Simulation summary

Formula & Symmetry & Theory & Result & measured \\
\hline
thiogallate-type cadmium aluminum selenide & - & DFT (r2SCAN) & calculated bandgap 2.65 eV & band gap = 3.08 eV (13 K, optical energy gap) \\
Lu2AlSi2 & Immm & DFT-PBE & density 7.52 g cm⁻³; energy relative to the most stable decomposition products -17 meV atom⁻¹; E_coh per atom 4.86 eV atom⁻¹; N(EF) 0.48 per eV per atom & - \\
Be4OI6 & R3 & r2SCAN+rVV10 & ΔEf -0.94 eV atom⁻¹ & - \\
NiTiF6 & R-3 & r2SCAN+rVV10 & density 3.86 g cm⁻³; energy relative to the most stable decomposition products -47 meV atom⁻¹; E_coh per atom 5.07 eV atom⁻¹ & - \\
orthorhombic calcium stannate & - & DFT (r2SCAN) & density 5.55 g cm⁻³; E_coh per atom 5.19 eV atom⁻¹ & density = 5.572 g/cm³ (perovskite type, X-ray cell volume) \\
Cs2KPbF6 & Fm-3m & DFT (r2SCAN) & density 4.81 g cm⁻³; energy relative to the most stable decomposition products 26 meV atom⁻¹; E_coh per atom 3.75 eV atom⁻¹ & - \\
Cs4FeCr2F12 & C2/m & r2SCAN+U & density 4.83 g cm⁻³; energy relative to the most stable decomposition products 33 meV atom⁻¹ & - \\
Bi2B6O9S3 & P-1 & r2SCAN+rVV10 & magnetic moment per atom 0.00 μ_B/atom & - \\